Calculated properties

| compound | space group | case | functional | volume [Å^3/atom] | lab value |
|---|---|---|---|---|---|
| dolomite-type BaB$_2$SnO$_6$ | - | - | MS1 | 13.1 | - |
| ZrTe$_2$ | R$\bar{3}$m | - | r²SCAN+D3(BJ) | 32.0 | - |
| Mg$_3$Pd$_4$Al$_2$ | P$\bar{3}$m1 | - | r²SCAN+SOC | 15.4 | - |
| Ta5Cu | Cmmm | - | optB88-vdW | 17.3 | - |
| ZrTaN | P4/nmm | - | GGA-PBEsol | 14.2 | - |
| LaPtGe$_3$ | I4mm | - | MACE-MPA-0 (machine-learned potential) | 20.7 | - |
| Rb$_3$BAs$_2$ | C2/c | at a pressure of 4.5 GPa | PBEsol0 | 28.3 | Rb3BAs2 (C2/c) at ambient pressure: volume = 34.62 Å³/atom (diffraction) |
| MgCN$_2$ | R$\bar{3}$m | - | HSE | 10.9 | - |
| CO2 | R-3c | - | HSE06+D3(BJ) | 15.5 | CO2 (Pa-3): volume = 14.82 Å³/atom (150 K, diffraction) |
| Sr$_2$ZrTiO$_6$ | Pm | - | r²SCANh | 17.4 | - |
| Sc$_2$Ni$_2$Si | Immm | - | r²SCAN | 15.3 | - |
| MgSc$_2$Zr | P4mm | - | PET-MAD-S 1.6 (machine-learned potential) | 23.9 | - |